orthorhombic Ge2Si (Imm2, No. 44), at 4 GPa by PET-MAD-S 1.6 (machine-learned potential) => volume 20.8 A^3/atom
monoclinic InGaAlN3 (Cc, No. 9), +2.4% biaxial strain in the (100) plane by GGA-PBEsol => volume 12.6 A^3/atom
beta-GaSe (P63/mmc), +2.4% biaxial strain in the (0001) plane by r²SCAN+D3(BJ) => volume 25.4 A^3/atom; vs experiment: unstrained GaSe (P63/mmc): volume = 24.24 Å³/atom (diffraction)
monoclinic AsGa2Al3N6 (Cm, No. 8) by MACE-MPA-0 (machine-learned potential) => volume 11.8 A^3/atom
trigonal Li17Ni3Sn6 (P31m, No. 157) by GGA-PBE => volume 16.9 A^3/atom
Nb7Co6 (R-3m), +0.5% uniaxial strain along [0001] by GGA-PBEsol => volume 13.8 A^3/atom
orthorhombic Ni2InSb (Immm, No. 71), at 2 GPa by PET-OMat-S (machine-learned potential) => volume 16.0 A^3/atom
tetragonal Sr2MnCoO6 (P4/mmm, No. 123) by PET-OMat-S (machine-learned potential) => volume 11.6 A^3/atom
tetragonal Cd2ZnS3 (I-4m2, No. 119) by SevenNet-l3i5 (machine-learned potential) => volume 24.1 A^3/atom
tetragonal hafnium oxide (HfO2) (P42/nmc, No. 137), -0.75% biaxial strain in the (001) plane by SevenNet-0+D3(BJ) (machine-learned potential) => volume 10.9 A^3/atom; vs experiment: unstrained HfO2 (P21/c): volume = 11.53 Å³/atom (diffraction)
rhombohedral Ba2F3Cl (R3m, No. 160) by SevenNet-0 (machine-learned potential) => volume 25.0 A^3/atom
tetragonal Cu2NiPbS4 (I-4, No. 82), +1.6% uniaxial strain along [001] by SevenNet-0 (machine-learned potential) => volume 20.2 A^3/atom
monoclinic NbMoPt2 (Pm, No. 6), +1% biaxial strain in the (001) plane by GGA-PBEsol => volume 15.6 A^3/atom
trigonal MoWCrN3 (P3m1, No. 156) by MACE-MPA-0 (machine-learned potential) => volume 9.6 A^3/atom
hexagonal dinickel silicide by PET-OMat-S (machine-learned potential) => volume 10.9 A^3/atom; vs experiment: volume = 10.51 Å³/atom (diffraction)
orthorhombic sodium niobate (NaNbO3) (Amm2, No. 38), -1% uniaxial strain along [010] by GGA-PBE => volume 12.7 A^3/atom; vs experiment: unstrained NaNbO3 (Pbcm): volume = 11.88 Å³/atom (diffraction)